Calculated properties

Formula	Space group	System	Method	Remark	Result	expt.
(0 0 1)-oriented IrY2 surface	#62	-	r²SCAN	on (001), C next to Y, H to Ir	energy of dissociatively adsorbed CH4 with adjacent fragments, using the r²SCAN functional -0.89 eV	-
alpha-ThC2	#15	-	r²SCAN+rVV10	-	mean atomic volume 15.5 Å^3/atom	volume = 14.69 Å³/atom (diffraction)
GdNaCl4	#2	-	r²SCAN	-	calculated energy band gap 3.85 eV	-
CaBaNa	#129	-	r²SCAN+rVV10	-	calculated density 2.29 g/cm³; energy above the convex hull of competing phases 29 meV/atom; cohesion energy 1.84 eV/atom; electronic DOS g(EF) 1.35 per eV per atom	-
CuRh4	#166	-	r²SCAN	-	average vacancy-set energy 1.70 eV	-
(10-14)-oriented Ni2LaSi surface	#166	slab: large	r²SCAN	-	O adsorption energy (r2SCAN) -2.56 eV	-
(0 0 1)-oriented FeSmSi surface	#129	-	r²SCAN	-	γ_surf 0.70 J/m²	-
stannite Cu2ZnSiTe4	I-42m	-	r²SCAN+rVV10	-	net magnetization 0.00 μ_B/atom	-
ThCeN2	#166	-	r²SCAN+rVV10	-	mean atomic volume 16.8 Å^3/atom	-
ZnSiF6	#148	-	r²SCAN+rVV10	-	hole effective mass in the lightest direction 4.22 m_e; effective hole mass mh* along the direction of largest mass 5.13 m_e; absolute VBM offset between spin channels 0.00 eV; energy separation between the highest and second-highest valence bands at the VBM k-point 0.14 eV	-
Ca2Pd4Ga3	Cmce	-	r²SCAN	-	calculated density 7.36 g/cm³; energy above the convex hull of competing phases 5 meV/atom; cohesion energy 4.03 eV/atom; electronic DOS g(EF) 0.38 per eV per atom	-
(1 1 1)-oriented IrMoTi2 surface	#225	-	DFT-LDA	-	work function 4.00 eV	-
Re3Ba5O15I	#185	-	HSE	-	calculated lowest direct bandgap 2.94 eV; calculated fundamental gap including spin–orbit effects 2.79 eV	-
stannite Cu2CdSnS4	I-42m	(001) surface	r²SCAN+rVV10	-	ionization potential 5.16 eV	-
ScCd2AgSe2S2	#8	-	G0W0 with spin-orbit coupling	-	calculated energy band gap 2.31 eV	-
(0 1 0)-oriented Be8Cd8Ge16BiP31 surface	#1	-	r²SCAN	may be polar	γ_surf 0.83 J/m²	-